Calculated properties

| Formula | Space group | System | Theory | Remark | Result | measured |
|---|---|---|---|---|---|---|
| SrAg$_{2}$Te$_{2}$ | No. 164 | - | PET-OMat-S (machine-learned potential) | without LO-TO splitting | top zone-centre optical mode 124 cm⁻¹ | - |
| Pb$_{2}$MgSnTe$_{4}$ | No. 166 | - | HSE06 | - | conduction-band effective mass 0.16 mₑ | - |
| In2Al2PSb2As | C2 | - | HSE06 | - | calculated smallest direct gap 1.517 eV | - |
| BaS2 | Immm | +1.2% biaxial strain in the (010) plane | r2SCAN | - | atomic volume 31 Å³ per atom | unstrained BaS2 (C2/c): volume = 29.04 Å³/atom (diffraction) |
| wurtzite zinc oxide | - | (10$\bar{1}$0) in-plane biaxial strain of -0.8% | LDA | - | strain energy 0.968 meV atom⁻¹; mean in-plane stress (negative in compression) -1.612 GPa | - |
| VTaP$_{2}$ | No. 164 | - | r2SCAN | - | atomic volume 15 Å³ per atom | - |
| TiNb2Co | Imm2 | - | optB88-vdW | - | calculated electronic band gap 0.0 eV | - |
| La$_{2}$Pd$_{2}$PBiO$_{2}$ | No. 99 | under 5 GPa | PBEsol | without LO-TO splitting | top zone-centre optical mode 394 cm⁻¹ | - |
| Y$_{3}$Ni$_{2}$Ag | No. 123 | - | r2SCAN | - | atomic volume 21 Å³ per atom | - |
| Cd$_{2}$HgTe$_{3}$ | No. 44 | - | Stillinger-Weber (force field) | - | atomic volume 34 Å³ per atom | - |
| indium vanadate | No. 216 | - | PBEsol+U | - | lowest ω$_{opt}$(Γ) (< 0 if imaginary) -79.94 cm⁻¹ | - |
| Ba2SrNiO4 | C2/c | - | PET-OMat-S (machine-learned potential) | - | transverse elastic wave velocity in the polycrystal 2.384 km/s; θ$_{D}$ from elastic constants 302.0 K | - |
| Al$_{2}$IBr | No. 12 | - | PET-OMat-S+D3(BJ) (machine-learned potential) | - | formation energy -0.5 eV per atom | - |
| Ag2HgSiSe4 | I-42m | +6.75% shear strain between [110] and [001] | PBEsol | - | strain energy 7.208 meV atom⁻¹; stress in shear 1.355 GPa | - |
| BeCdGeS3O | P1, No. 1 | -2% biaxial strain in the (010) plane | PBEsol | - | ε$_{s}$ 10 | - |
| In$_{3}$Al$_{2}$P$_{2}$Sb$_{3}$ | No. 160 | - | GAM | - | atomic volume 30 Å³ per atom | - |
| scandium oxysulfide | No. 164 | - | PBEsol | without LO-TO splitting | top zone-centre optical mode 506 cm⁻¹ | - |
| Ba$_{2}$AlGa$_{3}$O$_{8}$ | No. 1 | - | r2SCAN | - | atomic volume 16 Å³ per atom | - |
| TaVSi$_{2}$ | No. 10 | - | LDA | doubtful: it includes the strain energy of another functional's geometry | formation energy -0.3 eV per atom | - |
| TiMo$_{5}$Si$_{4}$ | No. 123 | - | HSE06 | - | D(E) averaged from about 0.2 eV below to about 0.2 eV above E$_{F}$ 0.541 states/eV per atom | - |
| Mg$_{2}$CdZn$_{3}$O$_{6}$ | No. 156 | (10$\bar{1}$0)-plane biaxial strain: +1.6%, cell clamped out of plane | PBEsol | doubtful | ε$_{s}$ 24 | - |
| InGaS$_{2}$Se | No. 8 | - | HSE06 | - | formation energy -0.7 eV per atom | - |
| lonsdaleite silicon | - | (0001)-plane biaxial strain: +1.5%, cell clamped out of plane | EDIP (force field) | - | strain energy 7.008 meV atom⁻¹; mean in-plane stress (negative in compression) 3.678 GPa | - |
| ZrAuCd2 | P4/mmm | - | PET-OMat-S (machine-learned potential) | - | formation energy -0.2 eV per atom | - |